1T-SnSe$_{2}$ by GW (G0W0@PBE) → computed lowest direct band-gap energy E$_{dir}$ 1.323 eV [lab value: smallest direct gap 1.62 eV (CdI2 type, single crystal, 300 K, forbidden direct transitions, optical absorption edge)]
Al$_{3}$In$_{2}$P$_{5}$ in Imm2, -2% biaxial strain in the (100) plane by HSE06@PBE → computed lowest direct band-gap energy E$_{dir}$ 1.899 eV
GeSiO$_{4}$ in C222$_{1}$ by PBEsol → computed lowest direct band-gap energy E$_{dir}$ 4.347 eV
1T-HfS$_{2}$, -2.4% biaxial strain in the (0001) plane by HSE06@PBE → computed lowest direct band-gap energy E$_{dir}$ 2.598 eV
TiZrS$_{4}$ in P-4m2 by r2SCAN → computed lowest direct band-gap energy E$_{dir}$ 0.604 eV
Hf$_{5}$SiN$_{8}$ in R-3m by HSE06@PBE → computed lowest direct band-gap energy E$_{dir}$ 2.481 eV
wurtzite GaN in P63mc by HSE06 → computed lowest direct band-gap energy E$_{dir}$ 2.954 eV [lab value: band gap 3.4 eV (2H)]
Si$_{3}$C$_{5}$ in Cm by HSE06@PBE (remark: doubtful: the step to a band edge, which was taken from another method's bands, may not hold here) → computed lowest direct band-gap energy E$_{dir}$ 1.134 eV
BN in P6$_{3}$/mmc, started as NiAs type by HSE06@PBE → computed lowest direct band-gap energy E$_{dir}$ 6.516 eV [lab value: BN (hexagonal layered, P63/mmc): smallest direct gap 6.36 eV (film, 300 K, photocurrent excitation spectroscopy)]
Sc$_{4}$InN$_{5}$ in I4/m by HSE03 → computed lowest direct band-gap energy E$_{dir}$ 2.358 eV
SnS$_{2}$, sheet, +4% uniaxial strain along a shortest lattice vector by PBEsol → computed lowest direct band-gap energy E$_{dir}$ 1.767 eV
SnO$_{2}$, sheet by HSEsol → computed lowest direct band-gap energy E$_{dir}$ 5.052 eV
In2Ge2O7 in Fd-3m, +1% biaxial strain in the (110) plane by GLLB-SC → computed lowest direct band-gap energy E$_{dir}$ 3.242 eV [lab value: unstrained In2Ge2O7 (C2/m): band gap 4.43 eV]
MgZnSSe in P3m1, -1.2% biaxial strain in the (0001) plane by HSE06@PBE → computed lowest direct band-gap energy E$_{dir}$ 3.062 eV
alpha-LiAlO2 in R-3m, -2.4% biaxial strain in the (0001) plane by HSE06@PBE → computed lowest direct band-gap energy E$_{dir}$ 8.902 eV
Ge$_{3}$Si$_{5}$ in Amm2, +2% biaxial strain in the (100) plane by WC (remark: doubtful: the gap is so narrow that the bands may be crossed or inverted) → computed lowest direct band-gap energy E$_{dir}$ 0.296 eV
Ti$_{2}$ZrHfO$_{8}$ in P2 by r2SCAN → computed lowest direct band-gap energy E$_{dir}$ 3.541 eV
Ga6AsN5 in P31m by HSE06@PBE → computed lowest direct band-gap energy E$_{dir}$ 2.049 eV
Pb$_{3}$Si$_{3}$N$_{8}$ in Pm, on the lattice of Ge3Si3N8 by PBEsol → computed lowest direct band-gap energy E$_{dir}$ 0.650 eV
wurtzite AlAs, on the lattice of GaAs by r2SCAN → computed lowest direct band-gap energy E$_{dir}$ 2.332 eV [lab value: unstrained AlAs (zinc blende, F-43m): smallest direct gap 3.03 eV (300 K)]
InBN2 in R3m by PBEsol → computed lowest direct band-gap energy E$_{dir}$ 0.824 eV
wurtzite SiGe in P63mc by HSE03 → computed lowest direct band-gap energy E$_{dir}$ 0.849 eV
Mo$_{4}$SSe$_{6}$Te in Pm, +1.5% uniaxial strain along [010] by HSE06@PBE → computed lowest direct band-gap energy E$_{dir}$ 1.459 eV
InGaO$_{3}$ in C2/m, at 2 GPa by PBE → computed lowest direct band-gap energy E$_{dir}$ 1.147 eV [lab value: InGaO3 (β-Ga2O3 type, C2/m) at ambient pressure: band gap 3.3 eV (approximate)]